DFT results

At the PBEsol+DMFT level, Mn₂LaSi₂ (I4/mmm, No. 139) shows a computed electronic band gap of 0.00 eV.
According to hybrid DFT (HSE06), AlCuRuMo₅ (Pmm2, No. 25) has a computed electronic band gap of 0.00 eV.
At the hybrid DFT (HSE06) level, CuZr₄Mg (P4/mmm, No. 123) shows a computed electronic band gap of 0.00 eV.
At the rev-vdW-DF2 level, Cd₃Mg₂S₅ (R3m, No. 160) ((0001) plane strained biaxially by -0.75%) shows a computed electronic band gap of 1.55 eV.
At the B3PW91 level, α-PbO (+3% biaxial strain in (110), no Poisson relaxation) shows a computed electronic band gap of 2.64 eV. Measurements on unstrained PbO (P4/nmm) find a band gap of 1.94 eV (300 K, optical absorption).
According to DFT (r2SCAN), In₇N₃As₃Sb (Imm2, No. 44) (uniaxially strained by -0.8% along [001]) has a computed electronic band gap of 0.00 eV.
According to DFT (LDA), Ba2Sr2O3 (Cmm2) has a computed electronic band gap of 0.25 eV.
At the HSE03 level, GaZr₂C (C2/m, No. 12) shows a computed electronic band gap of 0.00 eV.
At the ωB97X level, AgCsTe (P6̄m2, No. 187) shows a computed electronic band gap of 5.30 eV.
At the OFR2 level, Mg₃PbSSe₃ (Pmm2, No. 25) shows a computed electronic band gap of 1.12 eV.
According to DFT (LDA), CoIrRuW (Pmmm, No. 47) has a computed electronic band gap of 0.00 eV.
At the r2SCAN+D3(BJ)-ATM+SOC level, PtSSe (C2/m, No. 12) ((100) plane strained biaxially by +2.4%) shows a computed electronic band gap of 0.76 eV.